Lu2Si2O7 (space group C2/m) / hybrid DFT (HSE06) / calculated direct band gap 6.51 eV / crystal density 6.20 g cm⁻³ / decomposition energy (negative if stable) -19 meV/atom [expt.: optical gap = 7.15 eV (10 K, exciton peak in synchrotron VUV luminescence excitation), density = 6.23 g/cm³ (thortveitite type, monoclinic)]
BaSnMo2O6 (space group R3m) / DFT (r2SCAN) (remark: the magnetic order is undecided) / largest atomic magnetic moment 0.83 Bohr magnetons / μ0M 0.04 T / spin polarization ratio at the Fermi energy (absolute value) 2 %
hexagonal YAlO3 (space group P63/mmc) / hybrid DFT (HSE06) / calculated direct band gap 5.70 eV
intermetallic KCaBi (space group P4/nmm), start: HSE06 / G0W0 from HSE06 / smallest direct quasiparticle gap from G0W0 on top of HSE06 2.08 eV / Eg^dir − Eg (HSE06+G0W0) 0.12 eV
B1 C2 Ca1 Sc1 (space group I4mm), no spin / DFT (r2SCAN) / calculated direct band gap 0.22 eV
Cs2 N2 S1 Zn3 (space group C2/c) / DFT (r2SCAN) / average volume per atom 23.8 A^3/atom
intermetallic Ba2Ca (space group P-3m1) / r2SCAN+rVV10 / calculated band gap 0.00 eV
PbVO3 (space group P4mm) / r2SCAN+rVV10 / shear modulus μ 47 GPa / E-modulus 116 GPa
Li5BO4 (space group I41md) / r2SCAN+rVV10 / calculated direct band gap 4.78 eV
Al3 P1 Se3 (space group Pc) / hybrid DFT (HSE06) / calculated direct band gap 2.22 eV / crystal density 3.49 g cm⁻³
NaCrCl3 (sodium chromium chloride) (space group Cc) / PBE+U / ΔHf -1.64 eV/atom
CsAuO2 (cesium gold oxide) (space group Cmcm) / DFT (r2SCAN) / bulk modulus 30 GPa